Ruddlesden-Popper Sr$_2$TiO$_4$ (I4/mmm, #139), under biaxial strain of -1% in the (001) plane | DFT-PBE | harmonic average of the effective mass of holes over crystal directions: 1.460 m_0
SrSe (Fm$\bar{3}$m, #225), at the lattice parameters of BaSe | rSCAN | harmonic average of the effective mass of holes over crystal directions: 0.519 m_0
rock-salt MgO, +4.5% shear, axes [001] and [110] | DFT-r2SCAN | harmonic average of the effective mass of holes over crystal directions: 0.906 m_0 | elastic strain energy: 9.259 meV atom⁻¹ | σ$_{shear}$: 7.144 GPa
BPS$_4$ (I$\bar{4}$, #82) | DFT-PBEsol | harmonic average of the effective mass of holes over crystal directions: 0.539 m_0 | Hill-averaged shear modulus G$_H$: 28.37 GPa | VRH-averaged elastic modulus E: 68.57 GPa | elastic constant C$_{11}$: 78.54 GPa | elastic constant C$_{12}$: -2.61 GPa
rhombohedral Al$_4$C$_3$, at p = 5 GPa | DFT-PBE | harmonic average of the effective mass of holes over crystal directions: 0.740 m_0
Al$_2$PSb (P3m1, #156), at p = 1 GPa | DFT-PBE (remark: doubtful: the gap is so narrow that the bands may be inverted) | harmonic average of the effective mass of holes over crystal directions: 0.268 m_0
half-Heusler TiCoSb, under biaxial strain of -1.2% in the (001) plane | GLLB-SC | harmonic average of the effective mass of holes over crystal directions: 0.731 m_0 [experiment: unstrained TiCoSb (half-Heusler C1b, F-43m): hole mass 0.59 m_e (single crystal, light holes, ARPES)]
SrH$_2$ (Fm$\bar{3}$m, #225) | DFT-PBEsol | harmonic average of the effective mass of holes over crystal directions: 0.308 m_0 | Hill-averaged shear modulus G$_H$: 25.59 GPa | VRH-averaged elastic modulus E: 62.71 GPa | elastic constant C$_{11}$: 72.09 GPa | elastic constant C$_{12}$: 21.05 GPa
SrS (Fm$\bar{3}$m, #225), at the lattice parameters of CaS | DFT-PBE | harmonic average of the effective mass of holes over crystal directions: 0.457 m_0
ZrSiC$_2$ (R3m, #160), +2.25% strain applied along the [0001] axis | DFT-PBE | harmonic average of the effective mass of holes over crystal directions: 0.751 m_0
B2NP (I-42d), +1.5% biaxial strain in the (110) plane | vdW-DF-C09 | harmonic average of the effective mass of holes over crystal directions: 0.605 m_0
CuAu-ordered GaAlN$_2$, under biaxial strain of +0.8% in the (001) plane | PBE+D3(BJ) | harmonic average of the effective mass of holes over crystal directions: 0.519 m_0
ScAlN$_2$ (P4/mmm, #123), +1.2% strain applied along the [110] axis | DFT (LDA) | harmonic average of the effective mass of holes over crystal directions: 0.256 m_0 | elastic strain energy: 1.588 meV atom⁻¹ | σ$_{uniaxial}$ (tensile > 0): 4.297 GPa
AlBP2 (P-4m2) | DFT-PBE | harmonic average of the effective mass of holes over crystal directions: 0.318 m_0
rock-salt SrO (Fm-3m), +0.5% biaxial strain in the (111) plane | PBEsol+D3(BJ) | harmonic average of the effective mass of holes over crystal directions: 0.811 m_0 | elastic strain energy: 0.451 meV atom⁻¹ | mean biaxial stress (tension positive): 0.957 GPa
In2AlN3 (P-3m1), +2.4% uniaxial strain along [0001], other dimensions held | revPBE | harmonic average of the effective mass of holes over crystal directions: 0.688 m_0
half-Heusler ZrCoBi | DFT-PBEsol | harmonic average of the effective mass of holes over crystal directions: 1.189 m_0 | Hill-averaged shear modulus G$_H$: 69.42 GPa | VRH-averaged elastic modulus E: 177.6 GPa | elastic constant C$_{11}$: 260.6 GPa | elastic constant C$_{12}$: 70.39 GPa
TiSi$_2$C$_3$ (I$\bar{4}$m2, #119) | DFT-PBEsol | harmonic average of the effective mass of holes over crystal directions: 0.712 m_0 | Hill-averaged shear modulus G$_H$: 81.12 GPa | VRH-averaged elastic modulus E: 214.4 GPa | elastic constant C$_{11}$: 405.1 GPa | elastic constant C$_{12}$: 51.88 GPa
CsCl-type CsBr | DFT-PBE (remark: doubtful) | harmonic average of the effective mass of holes over crystal directions: 1.408 m_0
ScGa2AlN4 (Cmmm) | r²SCAN+rVV10 (remark: doubtful) | harmonic average of the effective mass of holes over crystal directions: 0.653 m_0
zinc-blende CdTe (F-43m), -1% biaxial strain in the (110) plane | DFT-PBE | harmonic average of the effective mass of holes over crystal directions: 0.170 m_0 [experiment: unstrained CdTe (zincblende, F-43m): hole mass 0.66 m_e]
GaAl$_2$N$_3$ (I4/mmm, #139), +3% strain along [100], no Poisson relaxation | rev-vdW-DF2 (remark: doubtful) | harmonic average of the effective mass of holes over crystal directions: 0.563 m_0
anti-CdCl2-type Cs$_2$O, at p = 3 GPa | DFT-PBEsol | harmonic average of the effective mass of holes over crystal directions: 1.257 m_0 | Hill-averaged shear modulus G$_H$: 10.08 GPa | VRH-averaged elastic modulus E: 27.25 GPa | elastic constant C$_{11}$: 42.82 GPa | elastic constant C$_{12}$: 22.74 GPa
Cu$_2$O (Pn$\bar{3}$m, #224), at p = 8 GPa | DFT-r2SCAN | harmonic average of the effective mass of holes over crystal directions: 0.359 m_0 [experiment: Cu2O (Pn-3m) at ambient pressure: hole mass 0.56 m_e]
GaAlP2 (P-4m2), +3.6% biaxial strain in the (110) plane | DFT-PBEsol | harmonic average of the effective mass of holes over crystal directions: 0.246 m_0 | Hill-averaged shear modulus G$_H$: 47.36 GPa | VRH-averaged elastic modulus E: 117.0 GPa | elastic strain energy: 19.64 meV atom⁻¹ | Poisson's ratio ν$_H$ in the Hill approximation: 0.235
PbZnS$_2$ (P$\bar{4}$m2, #115) | DFT-PBEsol | harmonic average of the effective mass of holes over crystal directions: 0.562 m_0
3C-GaP, at p = 2 GPa | DFT-PBEsol | harmonic average of the effective mass of holes over crystal directions: 0.213 m_0 | Hill-averaged shear modulus G$_H$: 53.53 GPa | VRH-averaged elastic modulus E: 134.8 GPa | elastic constant C$_{11}$: 143.0 GPa | elastic constant C$_{12}$: 68.64 GPa [experiment: GaP (F-43m) at ambient pressure: hole mass 0.5 m_e (298 K), shear modulus 56.5 GPa; GaP (cubic ZnS structure, F-43m) at ambient pressure: C11 141.2 GPa; GaP (zincblende, F-43m): C12 62.53 GPa (single crystal, 300 K, n-type, 1-8e16 cm-3); GaP (zincblende, F-43m) at ambient pressure: Young's modulus 142.9 GPa (isotropic polycrystal average)]
antifluorite Rb$_2$Se (Fm$\bar{3}$m, #225) | DFT-PBE (remark: doubtful) | harmonic average of the effective mass of holes over crystal directions: 2.608 m_0
InAlN2 (R3m) | DFT-PBE | harmonic average of the effective mass of holes over crystal directions: 0.352 m_0
cubic perovskite CsCdF₃, +2% biaxial strain in the (001) plane | DFT-r2SCAN (remark: doubtful) | harmonic average of the effective mass of holes over crystal directions: 1.002 m_0
Pt$_4$TeS$_3$ (I$\bar{4}$2m, #121) | DFT-PBEsol (remark: doubtful: the gap is so narrow that the bands may be inverted) | harmonic average of the effective mass of holes over crystal directions: 0.578 m_0
La$_2$Se$_2$S (P$\bar{3}$m1, #164) | vdW-DF-cx (remark: doubtful: it relaxed to a cell whose proportions differ from the given one's by over 8%) | harmonic average of the effective mass of holes over crystal directions: 0.603 m_0